First-principles data

crystal  space group  functional  bulk modulus K [GPa]  expt.
perovskite calcium titanium trioxide  Pnma  r2SCAN  191  bulk modulus 175 GPa (ultrasonic interferometry)
V-Mn-Co-Ga compound V2Mn5Co2Ga3  I4mm  r2SCAN  114  -
Ni2Be3Si  P-3m1  PBEsol  183  -
Tl3TaTe4 (thallium tantalum telluride)  I-43m  r²SCAN+rVV10  22  -
TiMoSi4 (titanium molybdenum silicide)  P4/mmm  PBEsol  181  -
Ge5SeS4  R3m  r2SCAN  26  -
BaRb2GeTe4  P212121  r²SCAN+rVV10  19  -
BiMgSiS4  P4/nnc  r2SCAN  19  -
K5Fe8S10 (potassium iron sulfide)  I4/m  r2SCAN  39  -
MgGaSbSe  Pmn21  r²SCAN+rVV10  51  -
AlVO3 (aluminum vanadium oxide)  R3c  r²SCAN+U  233  -
W-Co-Ni compound W2CoNi4  C2/m  r2SCAN  261  -
magnesiochromite (magnesium chromite)  -  r²SCAN+U  187  bulk modulus 189.6 GPa (with its pressure derivative fixed at 4, by X-ray diffraction, on a single crystal)
Cs-Cd-Zn-Sn compound Cs4CdZnSn2  P42/m  r²SCAN+rVV10  12  -
Lu-Au-Sn compound LuAuSn  F-43m  r2SCAN  96  -
Na2SnBrCl3  Imm2  r2SCAN  18  -